DFT results

[mBJ] Al3PAsSb (P3m1, No. 156), fixed Ga3PAsSb cell: computed band gap = 1.08 eV
[SCAN] CdSnO2 (P4/nmm, No. 129): hole mass (harmonic mean over directions) = 0.722 m_e
[GGA-PBE] hcp Mg, biaxial ε_∥ = -1%, (0001) plane (remark: without LO-TO splitting): highest zone-center phonon frequency = 256 cm⁻¹ [measured: unstrained Mg (hcp, P63/mmc): highest zone-centre phonon 7.23 THz (290 K, Γ3+ mode, from force-constant fit to measured phonon data)]
[GGA-PBEsol] Hf2Ag (I4/mmm, No. 139) (remark: without LO-TO splitting): highest zone-center phonon frequency = 162 cm⁻¹
[SevenNet-l3i5 (machine-learned potential)] rocksalt InP (Fm-3m, No. 225): shear modulus (Hill average) = 26.29 GPa, Young's modulus (Hill average) = 70.66 GPa, elastic constant C11 = 123.9 GPa, elastic constant C12 = 50.99 GPa, elastic constant C44 = 21.08 GPa [measured: InP (F-43m): shear modulus 34 GPa, Young's modulus 89 GPa]
[MACE-MPA-0 (machine-learned potential)] rocksalt ScN (Fm-3m, No. 225): bulk modulus = 192 GPa [measured: bulk modulus 221 GPa (powder, synchrotron XRD in a diamond anvil cell to 53.9 GPa)]
[GGA-PBE] ZrMo3Fe3Ge6 (Cmm2) (remark: not the ground state): formation energy = -0.20 eV per atom
[mBJ] wurtzite AlN, -1% strain applied along the [0001] axis: mean electron effective mass = 0.34 electron masses